Calculations on Hf3Rh2Pt (P4/mmm) with r2SCAN (remark: doubtful) yield an average volume per atom of 17.6 Å3/atom.
Calculations on IrW (I41/amd, #141) with HISS yield an average volume per atom of 14.7 Å3/atom. When IrW (Pmma) is measured, the volume is 14.78 Å³/atom (diffraction).
With HSE06, we obtain for In4PAsSb2 (R3m, #160) (under 1 GPa) an average volume per atom of 30.4 Å3/atom.
With HISS+SOC, we obtain for Bi2Mg2RbCs (P4mm, #99) an average volume per atom of 37.5 Å3/atom.
With r2SCAN, we obtain for chalcostibite copper antimony disulfide (under 4 GPa) an average volume per atom of 19.6 Å3/atom. Measurements on CuSbS2 (Pnma) at ambient pressure find a volume of 20.69 Å³/atom (diffraction).
With PBEsol, we obtain for AuCuIn2Se4 (I-4) an average volume per atom of 25.5 Å3/atom.
With MS0, we obtain for Ti2C (R-3m) an average volume per atom of 13.2 Å3/atom.
With PBEsol, we obtain for Ca2ZnNi2 (Immm) an average volume per atom of 18.4 Å3/atom.
With r2SCAN, we obtain for BiNbO5 (P4/n, #85) an average volume per atom of 13.8 Å3/atom.
Calculations on GeSiC2 (P-4m2, #115) with r2SCAN yield an average volume per atom of 11.1 Å3/atom.
With M06-SX, we obtain for Be2RbBO3F2 (R32, #155) an average volume per atom of 12.2 Å3/atom. When it is measured, the volume is 12.53 Å³/atom (293 K, diffraction).
Calculations on mercury peroxide (HgO2) (Pa-3, #205) (under 10 GPa) with r2SCAN yield an average volume per atom of 12.7 Å3/atom. When HgO2 (Pbca) at ambient pressure is measured, the volume is 14.62 Å³/atom (diffraction).
With SOGGA, we obtain for B20 RuGe (P213) (-3% uniaxial strain along [001]) an average volume per atom of 13.8 Å3/atom.
With PBEsol, we obtain for HfBaAs2 (R-3m, #166) an average volume per atom of 25.5 Å3/atom.
Calculations on Nb2AgC (P63/mmc) with r2SCAN yield an average volume per atom of 15.2 Å3/atom.
Calculations on PtCaGeSi2 (Fmm2, #42) with TPSS yield an average volume per atom of 18.5 Å3/atom.